{"formula": "orthorhombic germanium(II) sulfide", "xc": "HSE06+D3", "computed Eg [eV]": 1.78, "observed": "band gap = 1.69 eV (orthorhombic layered, 80 K, optical absorption)"}
{"formula": "Ca3SiO", "sg": "R-3m", "case": "(01-12) face", "xc": "r2SCAN meta-GGA", "γ_surf [J/m2]": 0.98}
{"formula": "Ni19FeO20", "sg": "C2/m", "xc": "r²SCAN+U", "K0 [GPa]": 210}
{"formula": "Hf2ZrC2N", "sg": "P63/mmc", "case": "(0001) face", "xc": "r2SCAN meta-GGA", "E_ads of CO (r2SCAN) [eV]": -2.69}
{"formula": "HfRu2Si2", "sg": "I4/mmm", "xc": "r2SCAN meta-GGA", "K0 [GPa]": 210}
{"formula": "U4Zr4P7", "sg": "R3m", "xc": "r2SCAN meta-GGA", "highest magnetic moment on any atom [μB]": 2.25, "spontaneous magnetization [T]": 0.00, "absolute value of the spin polarization at EF [%]": 0.00, "E(lowest non-FM order) − E(FM) [meV per magnetic atom]": -8}
{"formula": "NiCrO3(SeO4)", "sg": "P21", "case": "(001) surface, on: cation", "xc": "r²SCAN+U", "energy change upon H2O adsorption on a metal or metalloid ion [eV]": -0.98, "energy change upon NH3 adsorption on a metal or metalloid ion [eV]": -1.43, "ΔΔE_ads(H2O − NH3) at a metal/metalloid ion site [eV]": 0.45}
{"formula": "Ti7Ta5Pd16", "sg": "P4/mmm", "case": "C_{i}", "xc": "r2SCAN meta-GGA", "interstitial carbon binding energy [eV]": 1.35, "lattice volume expansion due to a single carbon interstitial [Å^3]": 7.6, "net spin moment change of the simulation cell after inserting one carbon atom [μB]": 0.00}
{"formula": "Nb4PtZn2", "sg": "Cmmm", "case": "(131) face", "xc": "r2SCAN meta-GGA", "work function [eV]": 4.21}
{"formula": "Rb2Ge2Se5", "sg": "R3", "xc": "r²SCAN+rVV10", "volumetric mass density [g cm⁻³]": 3.79, "crystal binding energy relative to isolated atoms [eV per atom]": 3.36, "observed": "Rb2Ge2Se5 (phase not stated): density = 4.04 g/cm³ (calculated from X-ray cell)"}
{"formula": "ScAlHf2N2", "sg": "P63/mmc", "xc": "r2SCAN meta-GGA", "volume per atom [Å^3/atom]": 14.2}
{"formula": "CsAsS3", "sg": "Immm", "xc": "HSE06 hybrid DFT", "computed min. direct gap [eV]": 2.41}